[HSE] Hf3Ti3Ru4Ir2 in P4/mmm: computed VBM–CBM gap = 0.0 eV
[rVV10] Pt2Te2Se3S5 in P1: computed VBM–CBM gap = 0.2 eV
[HSE] AlAs2GaN4 in I-4, on the lattice of AlIn2GaN4: computed VBM–CBM gap = 0.0 eV
[GGA-PBEsol] columbite-type CaNb2O6: computed VBM–CBM gap = 3.8 eV
[DD-r²SCANH] Cl in P21/c: computed VBM–CBM gap = 4.3 eV
[TASK] Si2H2Cl4 in P2_1/c: computed VBM–CBM gap = 6.0 eV
[HSE] Rh3ReAs4 in Pm, +1% biaxial strain in the (001) plane: computed VBM–CBM gap = 0.0 eV
[r²SCAN] BiNbO4 in P-1, +1% biaxial strain in the (010) plane: computed VBM–CBM gap = 3.1 eV; vs experiment: unstrained BiNbO4 (P-1): band gap = 3.36 eV (powder, diffuse reflectance)
[HSE] Ru3Pt2Ni in C2/m: computed VBM–CBM gap = 0.0 eV
[HSE] CsSrBi in P4/nmm, under 3 GPa pressure: computed VBM–CBM gap = 1.7 eV
[LDA] Hf4InGa in Cmmm, uniaxial [010] strain of -1.2%: computed VBM–CBM gap = 0.0 eV
[r²SCAN] Sc3YN2 in P6_3/mmc, under 6 GPa pressure: computed VBM–CBM gap = 0.0 eV
[r²SCAN-L] Re4S2Te3Se3 in Pm: computed VBM–CBM gap = 0.0 eV
[DD-RSH-CAM] CsKTeF6 in P312: computed VBM–CBM gap = 8.4 eV
[HSE] C10H14FeN4O12 in P-1, under 4 GPa pressure: computed VBM–CBM gap = 1.6 eV
[GGA-PBEsol] Nb2Mn4GeSi in P4/mmm: computed VBM–CBM gap = 0.0 eV
[r²SCANh] MgAl2GeO6 in P-3m1: computed VBM–CBM gap = 1.5 eV
[DD-RSH-CAM] orthorhombic MgSiN2 in Pna21, +1.6% uniaxial strain along [001]: computed VBM–CBM gap = 6.3 eV; vs experiment: unstrained MgSiN2 (wurtzite-type superstructure, orthorhombic, Pna21): band gap = 5.6 eV (powder, X-ray absorption and emission spectroscopy)
[TM] Ni5Sn in R32, ferromagnetic: computed VBM–CBM gap = 0.0 eV
[r²SCAN0] Rb2TiClBr5 in I4mm, in the Rb2ZrClBr5 lattice: computed VBM–CBM gap = 3.8 eV
[HSE] Pb2GeBeTe4 in Cmmm: computed VBM–CBM gap = 0.4 eV
[HSE06+D3] C24H16S2 in P2_1/c, under 1 GPa pressure: computed VBM–CBM gap = 2.4 eV
[GGA-PBEsol] LiLa2RuO6 in P2_1/c, uniaxial [100] strain of +2%: computed VBM–CBM gap = 0.2 eV
[HSEsol] MnRh5Cu2 in I4/mmm, -0.8% biaxial strain in the (100) plane: computed VBM–CBM gap = 0.0 eV
[GGA-PBEsol] Mn2CoSi in I4/mmm (remark: doubtful): computed VBM–CBM gap = 0.0 eV
[SCAN] MnHfSb2 in P-3m1: computed VBM–CBM gap = 0.0 eV
[CAM-B3LYP] wurtzite-stannite MgCu2SiS4, (100) plane strained biaxially by +0.75%: computed VBM–CBM gap = 6.0 eV; vs experiment: unstrained MgCu2SiS4 (Pmn21): optical gap = 3.2 eV (at an unstated temperature, by diffuse reflectance)
[GGA-PBEsol] Mn5C3 in I4/mcm, on the lattice of Mn5B3: computed VBM–CBM gap = 0.0 eV
[r²SCAN] YPd2Zn in R-3m: computed VBM–CBM gap = 0.0 eV
[GGA-PBEsol] V5RhGa2 in P-4m2: computed VBM–CBM gap = 0.0 eV
[PBE0] TlPbIBr2 in Cmc21, on the lattice of CsPbIBr2: computed VBM–CBM gap = 4.1 eV
[GGA-PBEsol] ThCuSbO in P4/nmm: computed VBM–CBM gap = 0.0 eV